PET-OMat-S (machine-learned potential) run on Zr4InAl in P-6m2 finished: B0 = 99 GPa
DFT-r2SCAN run on monoclinic dibismuth tetroxide in No. 15, +3% [001] uniaxial strain finished: lowest optical-branch frequency at the BZ center (negative for an imaginary mode) = 56.91 cm-1, direction-averaged optical dielectric constant = 6.194, static refractive index n(0) averaged over directions = 2.489
DFT-PBEsol run on tetragonal CdMg4S4Se in No. 119 (remark: doubtful) finished: mh* (harmonic average over directions) = 0.580 m₀
DFT-HSE06 run on tetragonal Pd5ZnSe in No. 123 finished: formation energy per atom = -0.50 eV/atom
DD-RSH-CAM run on Cs2MgH4 in I4/mmm finished: computed minimum direct band gap = 5.426 eV
MACE-MPA-0 (machine-learned potential) run on monoclinic TaWCN in No. 6 finished: B0 = 357 GPa
DFT-PBEsol run on cubic antiperovskite Mg3NSb, pressure: 4 GPa finished: mean atomic volume = 15.6 Å^3/atom
DFT-PBEsol run on tetragonal Pd3CuSn2 in No. 123 finished: C33 = 182.9 GPa, C44 = 30.93 GPa, directionally averaged bare plasma frequency = 5.899 eV, basal-plane Drude plasma energy ħω_p = 6.124 eV, ħω_p,c = 5.421 eV, product of resistivity and electron mean free path, averaged over directions = 10.15 10⁻¹⁶ Ω m²
optB88-vdW run on tetragonal Ag2AlBS4 in No. 82 (remark: doubtful: it includes the strain energy of another functional's geometry) finished: formation energy per atom = -0.65 eV/atom
vdW-DF3-opt2 run on trigonal PtPbBiO6 in No. 149, under biaxial strain of +2.4% in the (0001) plane finished: density of states within about 0.2 eV of the Fermi energy = 0.390 states/eV per atom, total energy per atom referenced to zero strain = 9.548 meV/atom, half-trace of the in-plane stress tensor (compression negative) = 4.585 GPa
DFT-r2SCAN run on orthorhombic HfSc2Mn3Ge3 in No. 38 finished: average distance from Hf to its 15 nearest neighbors = 3.111 Å
BEEF-vdW run on rhombohedral SrAl in No. 166 finished: computed E_gap = 0.00 eV
r²SCAN+SOC run on tau-MnAl in P4/mmm, +1% uniaxial strain along [100], other dimensions held finished: total magnetic moment per atom = 1.36 μ_B/atom
DFT-r2SCAN run on TaZr4TiN6 in P4mm finished: formation energy per atom = -1.76 eV/atom
M06-2X run on trigonal InAlPAs in No. 156 finished: computed E_gap = 3.89 eV
DFT-r2SCAN run on gamma-Si3N4 in Fd-3m finished: formation energy per atom = -1.12 eV/atom; vs measured: formation enthalpy -776 kJ/mol (powder, oxide melt drop solution calorimetry)
DFT-r2SCAN run on CsTlCu2Br3Cl in P1 finished: average nearest-neighbor distance for bromine atoms = 2.256 Å
PBEsol+DMFT run on 211 MAX phase vanadium aluminium carbide, under biaxial strain of -0.5% in the (11-20) plane finished: computed E_gap = 0.00 eV; vs measured: unstrained V2AlC (MAX phase, P63/mmc): band gap 0 eV (a metal, no gap)
DFT-PBEsol run on cubic Ni3PdCd8 in No. 221 (remark: without LO-TO splitting) finished: highest-frequency Γ mode without LO–TO splitting = 195 cm-1
HISS run on trigonal Nb2Ru in No. 164, pressure: 8 GPa finished: density of states within about 0.2 eV of the Fermi energy = 0.284 states/eV per atom
DFT-PBEsol run on L12 Ni3Ge in Pm-3m, +1.6% uniaxial strain along [111] finished: density of states within about 0.2 eV of the Fermi energy = 0.595 states/eV per atom, mean Fermi velocity ⟨vF⟩ = 1.443 10⁵ m/s, total energy per atom referenced to zero strain = 2.627 meV/atom, stress along the uniaxial loading direction (positive for tension) = 4.720 GPa
DFT-PBEsol run on tetragonal Rh2ZnSi in No. 123 (remark: without LO-TO splitting) finished: highest-frequency Γ mode without LO–TO splitting = 380 cm-1
MACE-MPA-0 (machine-learned potential) run on hexagonal ZrPtGe in No. 189 (remark: without LO-TO splitting) finished: highest-frequency Γ mode without LO–TO splitting = 229 cm-1
r²SCAN+D4 run on Be2CdZnTe4 in I-4 finished: mh* (harmonic average over directions) = 0.285 m₀